Simulation summary

Q: What does rev-vdW-DF2 give for Al$_3$B$_3$N$_5$Sb (P3m1)?
A: The average volume per atom is 13.4 Å3/atom.

Task: estimate the PBE result for AlNi$_6$Pd (P4/mmm).
Answer: D(E) averaged from about 0.2 eV below to about 0.2 eV above E$_F$ 1.281 states/eV per atom, spin polarization around the Fermi energy -54.39 % and largest single-site spin moment (m$_{max}$) 0.435 Bohr magnetons

Task: estimate the rigid-ion Morse (force field) result for high-temperature clinoenstatite (MgSiO3) (C2/c) (at 2.5 GPa).
Answer: average volume per atom 10.7 Å3/atom
Experiment gives MgSiO3 (Pbca) at ambient pressure a volume of 10.41 Å³/atom (diffraction).

Q: What does PBE give for orthorhombic Bi$_2$O$_5$Si (Cmc2$_1$)?
A: The calculated E$_g$ is 2.74 eV.

Task: estimate the r²SCAN result for CuO (P4$_2$/mmc) (+1.6% biaxial strain in the (001) plane).
Answer: average volume per atom 11.0 Å3/atom
Experimentally, unstrained CuO (C2/c) has a volume of 10.11 Å³/atom (diffraction).

Q: What does r²SCAN give for HfTiRu2O8 (P2/m) (+2.4% uniaxial strain along [100], other dimensions held)?
A: The strain energy per atom is 5.219 meV atom⁻¹ and the uniaxial tensile stress (negative in compression) is 6.727 GPa.

Task: estimate the WC result for a 2D slab of NbS$_4$V (-2% uniaxial strain along a shortest lattice vector).
Answer: D(E) averaged from about 0.2 eV below to about 0.2 eV above E$_F$ 0.609 states/eV per atom, spin polarization around the Fermi energy -21.21 % and largest single-site spin moment (m$_{max}$) 0.810 Bohr magnetons

Task: estimate the LDA result for CdSn5Se6 (Cmm2).
Answer: ΔH$_f$ -0.24 eV per atom

Task: estimate the PBE result for STe$_2$V$_2$ (P3m1) (-3.6% biaxial strain in the (0001) plane, other dimensions held).
Answer: net spin moment 0.00 μB/atom

Task: estimate the PBEsol result for O$_5$SnW (Pmn2$_1$) (remark: without LO-TO splitting).
Answer: top zone-centre optical mode 970 cm-1

Q: What does HSE06 give for O$_3$SrZr (Pm$\bar{3}$m) (on the lattice of SrRuO3)?
A: The calculated smallest valence-to-conduction band gap at the same k-point is 5.333 eV.

Q: What does WC give for D022-Ga$_3$Ti (-3% uniaxial strain along [110])?
A: The D(E) averaged from about 0.2 eV below to about 0.2 eV above E$_F$ is 0.342 states/eV per atom and the average electron speed at the Fermi level is 5.836 10⁵ m/s.

Task: estimate the r²SCAN result for Cd5ZnO6 (P-3m1).
Answer: lattice constant a 3.282 Å, lattice parameter c 16.19 Å, ρ 7.953 g/cc, average nearest-neighbour interatomic distance 2.313 Å, shortest Zn–neighbor distance in the first coordination shell 2.207 Å and maximum first-shell Zn–neighbour separation r$_{max}$ 2.207 Å

Task: estimate the r²SCAN result for a 2D slab of MoPtSe$_2$Te$_2$ (on the lattice of ZrPtSe2Te2) (remark: doubtful).
Answer: E$_{vac}$ − E$_F$ 4.88 eV

Q: What does r²SCAN give for Cu$_3$Pt (Pm$\bar{3}$m)?
A: The D(E) averaged from about 0.2 eV below to about 0.2 eV above E$_F$ is 0.399 states/eV per atom.

Task: estimate the GW (G0W0@PBE) result for HfSSe (P3m1).
Answer: calculated E$_g$ 1.29 eV

Q: What does PET-MAD-S 1.6 (machine-learned potential) give for AlInO$_6$Zn$_3$ (R3m) (+1% uniaxial strain along [0001]) (remark: without LO-TO splitting)?
A: The top zone-centre optical mode is 703 cm-1.

Q: What does r²SCAN give for BCCoSc (P4mm)?
A: The D(E) averaged from about 0.2 eV below to about 0.2 eV above E$_F$ is 0.546 states/eV per atom.

Task: estimate the PBE result for Th2Zn17-type Al$_2$Fe$_{15}$Sm$_2$ (R$\bar{3}$m).
Answer: lattice constant a 8.407 Å and lattice parameter c 12.60 Å

Task: estimate the LDA (VWN) result for 2H-Te$_2$W (-0.75% uniaxial strain along [1-100]).
Answer: calculated E$_g$ 0.78 eV
As measured, Te2W (1T' monolayer, Pmn21) has a band gap of 0.06 eV (monolayer, film, doped, ARPES).

Q: What does r²SCAN give for Cd$_3$CoO$_4$ (Pm)?
A: The largest single-site spin moment (m$_{max}$) is 2.423 Bohr magnetons.

Task: estimate the PBE result for rock-salt AgBr (Fm-3m).
Answer: calculated E$_g$ 0.68 eV
Experiment gives it a band gap of 2.5 eV (powder, UV-vis diffuse reflectance).

Task: estimate the LDA result for Al$_3$C$_4$Ti$_2$ (P6$_3$/mmc).
Answer: average volume per atom 10.3 Å3/atom

Q: What does rSCAN give for AlBiGaSb (Pmm2)?
A: The calculated E$_g$ is 0.00 eV.